Simulation summary

PBEsol run on CoTeO in P4/nmm, #129 (remark: doubtful: the run may have ended in a false, metastable or unconverged electronic or spin state) finished: mean atomic volume = 17 Å3/atom
r2SCAN+D4 run on ordered BiSbS0.5Se0.5Te2 in Cm, #8, [001] axis strained by +2%, remaining dimensions unchanged finished: calculated bandgap = 0.6 eV
PBEsol run on ZrSc7Sb4 in I-42m, #121 finished: mean atomic volume = 22 Å3/atom
r2SCAN run on La6Al3Ga2Ge in C2, #5 finished: density of states within about 0.4 eV of the Fermi energy = 0.879 states/eV per atom, max. Γ phonon freq. (computed cell) = 269.7 cm-1
r2SCAN run on InBSb2 in C222, #21 finished: density of states within about 0.2 eV of the Fermi energy = 0.449 states/eV per atom, Fermi velocity averaged over the Fermi surface = 8.044 10⁵ m/s
r2SCAN run on β-cristobalite SiO2 in I-42d, #122, [110] axis strained by +2%, remaining dimensions unchanged finished: calculated direct gap E_g,dir = 6.437 eV; vs experimental value: unstrained SiO2 (P42/mnm): optical gap = 8.75 eV (single crystal, 290 K, optical absorption threshold)
PBEsol run on KLaSn2O6 in Imm2, #44 finished: average electron effective mass = 0.41 m_e
r2SCAN run on ordered In0.2Al0.8As0.2Sb0.8 in R3m, #160, uniaxial strain ε = +0.75% along [11-20] finished: ⟨ε_⊥⟩ = -0.186 %
PBEsol run on Sr2PdPtH8 in C2/m, #12 finished: transverse sound velocity v_t of the polycrystalline aggregate = 1.833 km s⁻¹, Debye temperature Θ_D from the average sound velocity = 267.6 K
MACE-MPA-0 (machine-learned potential) run on Y2Hf2O7 in C2/m, #12 (remark: without LO-TO splitting) finished: highest phonon wavenumber at q = 0 (without LO–TO splitting) = 787 cm-1
PBEsol run on V4Rh in I4/m, on the lattice of Ta4Rh finished: density of states within about 0.2 eV of the Fermi energy = 1.083 states/eV per atom
PBEsol run on CaTe in Pmmn, #59 finished: lowest zone-centre optic mode frequency (negative when imaginary) = 16.71 cm-1
HSE12s run on Co2LiSn in Fm-3m, #225, using the Co2FeSn cell parameters (remark: doubtful) finished: lowest zone-centre optic mode frequency (negative when imaginary) = 166.1 cm-1
PET-OMAD-S (machine-learned potential) run on Ba2IrH5 in I4mm, #107 finished: bulk modulus B_0 = 36 GPa
SCAN run on Y2CuAu in Fm-3m finished: density of states within about 0.2 eV of the Fermi energy = 0.530 states/eV per atom, Fermi velocity averaged over the Fermi surface = 5.067 10⁵ m/s
r2SCAN run on alpha-MgSO4, 2.5 GPa finished: Voigt–Reuss–Hill shear modulus = 63.29 GPa, Hill-averaged Young's modulus = 154.6 GPa, Poisson's ratio (Voigt–Reuss–Hill average) = 0.221, longitudinal acoustic velocity (polycrystalline average) = 7.489 km s⁻¹, transverse sound velocity v_t of the polycrystalline aggregate = 4.481 km s⁻¹
PBEsol run on GaS in Pnnm, #58 finished: ε_s = 11; vs experimental value: GaS (P63/mmc): static permittivity = 8.63 (average over crystal directions)
PBEsol run on ZrPdSn in P63/mmc, #194 finished: calculated bandgap = 0.0 eV
HSE06 run on Na2GeClBr3 in Immm finished: calculated direct gap E_g,dir = 1.673 eV
HSE06 run on L10 NiFe in P4/mmm, #123, uniaxial strain ε = -3% along [100] finished: magnetic moment per atom = 2.1 μ_B/atom; vs experimental value: unstrained NiFe (alloy, Fm-3m): saturation moment per atom = 1.64 μB (magnetic induction)
r2SCAN+rVV10 run on CdPb2I6 in C2/m, #12 finished: average electron effective mass = 0.41 m_e
HSE06 run on ordered Hg0.2Cd0.8S0.2Te0.8 in R3m, #160, using the HgZn4STe4 cell parameters finished: calculated bandgap = 0.8 eV
r2SCAN run on Nb2Ag in P4/nmm finished: mean atomic volume = 18 Å3/atom
PBEsol run on O3-LiCoO2 finished: mean atomic volume = 8 Å3/atom; vs experimental value: volume = 8.04 Å³/atom (298 K, diffraction)